DFT results

crystal	space group	case	theory	remark	result	expt.
cubic thallium manganese chloride	-	-	r²SCAN	-	lattice parameter along the a axis 5.003 Å	a = 5.02 Å (G0, cubic perovskite, 330 K)
rock-salt AgBr	Fm-3m	-	PBE0	-	elastic tensor component C33 55.1 GPa; elastic tensor component C44 8.2 GPa; elastic tensor component C66 8.2 GPa	C44 = 7.25 GPa (single crystal)
Heusler Ru2MnSi	-	-	r²SCAN	-	formation energy per atom -0.57 eV atom⁻¹	-
tungsten ditelluride (WTe2)	Pmn21	-	B3LYP	it relaxed far from the starting structure	average volume per atom 48.9 A^3/atom	-
Pd2In3	P-3m1	-	MS2	-	lattice parameter along the a axis 4.528 Å; unit-cell parameter c 5.536 Å	a = 4.53, c = 5.5 Å (D5_13 type)
tetragonal lead titanate	-	using the r²SCAN-relaxed structure	r2SCAN0	-	theoretical minimum direct band gap 5.01 eV	-
spinel manganese thiochromite	Fd-3m	-	revPBE	-	formation energy per atom -0.70 eV atom⁻¹	-
hcp Gd	P63/mmc	-	HSE	-	shear modulus (isotropic average) 28.0 GPa; polycrystalline Young's modulus E 67.6 GPa; isotropic Poisson's ratio 0.206; elastic tensor component C11 78.5 GPa; elastic tensor component C12 24.2 GPa; elastic tensor component C13 14.6 GPa	shear modulus = 22.3 GPa (low reliability), Young's modulus = 54.8 GPa (hcp, 298 K), Poisson's ratio = 0.259 (α (hcp)), C11 = 67.8 GPa (hexagonal, single crystal, 298 K), C12 = 24.99 GPa (hexagonal, single crystal, 298 K), C13 = 20.72 GPa (quoted from Palmer)